According to HSE06@PBE, ordered W0.75Mo0.25O3 [I4mm, No. 107] (at a pressure of 6 GPa) has a calculated Eg^dir of 2.021 eV.
According to HSE06@PBE, hafnium germanate (HfGeO4) [I-4m2, No. 119] has a calculated Eg^dir of 5.381 eV.
According to optB88-vdW, a sheet of In2SeS (+0.5% biaxial strain in its plane) has a calculated Eg^dir of 1.544 eV.
At the DFT-LDA level, B3 aluminium arsenide (+4.5% shear deformation between [001] and [110]) shows a calculated Eg^dir of 1.715 eV. Experiment gives unstrained AlAs (zinc blende, F-43m) a smallest direct gap of 2.9 eV (photoresponse of surface barrier contact).